Formation energy, by material and method

### HfCl4 (P2/c)
| source | value | notes |
|---|---|---|
| SevenNet-l3i5+D3(BJ) (machine-learned potential) | -1.964 eV/atom | calculated |
| LDA | -2.18 eV/atom | calculated |
| rev-vdW-DF2 | -2.001 eV/atom | calculated |
| lab | -991 kJ/mol, or -2.05 eV/atom | formation enthalpy |

### HoBi (Fm-3m)
| source | value | notes |
|---|---|---|
| PBE | -0.857 eV/atom | calculated |
| PET-OMat-S (machine-learned potential) | -0.814 eV/atom | calculated |
| r²SCAN | -1.086 eV/atom | calculated |
| lab | -220.6 kJ/mol, or -1.143 eV/atom | formation enthalpy, powder, 298 K, Knudsen effusion mass spectrometry |
| lab | -224 kJ/mol, or -1.161 eV/atom | formation enthalpy, powder, 298 K, high-temperature direct synthesis calorimetry |

### alpha-NaFeO2 (R-3m)
| source | value | notes |
|---|---|---|
| PBE0 | -1.76 eV/atom | calculated |
| r²SCAN | -1.743 eV/atom | calculated |
| HSE06 | -1.749 eV/atom | calculated |
| lab | -698 kJ/mol, or -1.81 eV/atom | formation enthalpy, trigonal, 298 K |

### hexagonal NiSb
| source | value | notes |
|---|---|---|
| PBEsol | -0.32 eV/atom | calculated |
| r²SCAN | -0.255 eV/atom | calculated |
| PBE | -0.268 eV/atom | calculated |
| lab | -70.6 kJ/mol, or -0.366 eV per atom | formation enthalpy, give or take 0.019, at 298 K, by direct synthesis calorimetry |
| lab | -20 kcal/mol, or -0.434 eV/atom | formation enthalpy, 298 K |
| lab | -68 kJ/mol, or -0.35 eV/atom | formation enthalpy |
| lab | -65.3 kJ/mol, or -0.338 eV/atom | formation enthalpy |

### full-Heusler Co2FeGa
| source | value | notes |
|---|---|---|
| r²SCAN | -0.252 eV/atom | calculated |
| PBEsol | -0.24 eV/atom | calculated |
| PBE0 | -0.259 eV/atom | calculated |
| lab | -103.2 kJ/mol, or -0.2674 eV/atom | formation enthalpy, powder, 298 K, high-temperature direct synthesis calorimetry |
| lab | -103 kJ/mol, or -0.267 eV per atom | formation enthalpy, give or take 0.027, at 298 K, by direct synthesis calorimetry |

### NiAs-type NiTe (P63/mmc)
| source | value | notes |
|---|---|---|
| LDA | -0.072 eV/atom | calculated |
| PBEsol | -0.223 eV/atom | calculated |
| r²SCAN | -0.151 eV/atom | calculated |
| lab | -37.6 kJ/mol, or -0.195 eV/atom | formation enthalpy, NiAs type, 298 K |

### orthorhombic Ag2CrO4
| source | value | notes |
|---|---|---|
| PBEsol | -1.071 eV/atom | calculated |
| HSE06 | -0.897 eV/atom | calculated |
| PBE | -1.079 eV/atom | calculated |
| lab | -712 kJ/mol, or -1.05 eV/atom | formation enthalpy, 298 K |
| lab | -731.5 kJ/mol, or -1.083 eV/atom | formation enthalpy, 298 K, Barin's thermochemical tables |
| lab | -731.74 kJ/mol, or -1.0834 eV/atom | formation enthalpy, 298 K |

### Ti3Al (P63/mmc)
| source | value | notes |
|---|---|---|
| PBE | -0.282 eV/atom | calculated |
| LDA | -0.298 eV/atom | calculated |
| PBEsol | -0.287 eV/atom | calculated |
| lab | -100 kJ/mol, or -0.26 eV/atom | formation enthalpy |
| lab | -101.2 kJ/mol, or -0.26222 eV/atom | formation enthalpy, from fcc Al and alpha-Ti |

### hexagonal Na3Sb
| source | value | notes |
|---|---|---|
| PBEsol | -0.429 eV/atom | calculated |
| HSE06 | -0.512 eV/atom | calculated |
| PBE0 | -0.529 eV/atom | calculated |
| lab | -200 kJ/mol, or -0.53 eV/atom | formation enthalpy, 298 K, thermochemical tables |
| lab | -219.5 kJ/mol, or -0.5687 eV/atom | formation enthalpy, 298 K |
| lab | -227 kJ/mol, or -0.588 eV/atom | formation enthalpy, hexagonal, 298 K |
| lab | -47.2 kcal/mol, or -0.512 eV/atom | formation enthalpy, Na3Bi type, 298 K |

### alpha-metaboric acid (H3B3O6)
| source | value | notes |
|---|---|---|
| r2SCAN+rVV10 | -2.02 eV/atom | calculated |
| lab | -789 kJ/mol for HBO2, or -2.04 eV/atom | formation enthalpy, orthorhombic, HBO2-III, 298.15 K |
| lab | -788.76 kJ/mol for HBO2, or -2.0437 eV/atom | formation enthalpy, orthorhombic, 298 K |
| lab | -791 kJ/mol for HBO2, or -2.05 eV/atom | formation enthalpy, orthorhombic, form III, 298.15 K, solution calorimetry in water |

### CrH (P63/mmc)
| source | value | notes |
|---|---|---|
| r²SCAN | 0.043 eV/atom | calculated |
| lab | -6 kJ/mol, or -0.031 eV/atom | formation enthalpy, 298 to 423 K |

### fluorite-type LaH2 (Fm-3m)
| source | value | notes |
|---|---|---|
| PBEsol | -0.674 eV/atom | calculated |
| PBE0 | -0.753 eV/atom | calculated |
| LDA | -0.754 eV/atom | calculated |
| lab | -208 kJ/mol, or -0.719 eV per atom | formation enthalpy, roughly |
| lab | -49.6 kcal/mol, or -0.717 eV/atom | formation enthalpy, from dissociation pressures |
| lab | -48.3 kcal/mol, or -0.698 eV/atom | formation enthalpy, 298 K |